Experiment gives FeNi3 (Pm-3m) a saturation moment per atom of 1.22 μB (single crystal, 300 K, atomically ordered, volume magnetization).
Q: What does OFR2 give for L12 FeNi3?
A: The magnetic moment is 1.23 μB/atom.

In the lab, CuAs2O4 (P42/mbc) shows a net moment of 0.15 μB/atom (at 1.85 K, by SQUID magnetometry, on randomly oriented crystals).
Task: estimate the DFT-LDA result for CuAs2O4 (space group P42/mbc) (remark: in its own antiferromagnetic order).
Answer: magnetic moment 0.00 μB/atom

Task: estimate the HSE06+D3 result for C14 TiMn2 (remark: in its own antiferromagnetic order).
Answer: magnetic moment 0.00 μB/atom

Q: What does r2SCAN+D3 give for cobalt thiophosphate (space group #12) (remark: D3 may have made this false; in its own antiferromagnetic order)?
A: The magnetic moment is 0.00 μB/atom.

In the lab, Co2MnSi (Fm-3m) shows a saturation moment per atom of 1.268 μB (L2_1 full Heusler, 4 K, neutron diffraction).
Q: What does r2SCAN+D3 give for Heusler Co2MnSi?
A: The magnetic moment is 1.25 μB/atom.

In experiments on Fe2O3 (R-3c), the saturation moment per atom is 0.002 μB (α (hematite), in a saturating field, along perpendicular to [111], weak ferromagnetic moment of canted antiferromagnet).
Q: What does GGA-PBE give for α-iron sesquioxide (remark: in its own antiferromagnetic order)?
A: The magnetic moment is 0.00 μB/atom.

Task: estimate the PBE+U result for double perovskite cesium sodium iron chloride (space group #225) (remark: in its own antiferromagnetic order).
Answer: magnetic moment 0.00 μB/atom

Task: estimate the HSE result for CsGdHgSe3 (space group Cmcm) (remark: in its own antiferromagnetic order).
Answer: magnetic moment 0.00 μB/atom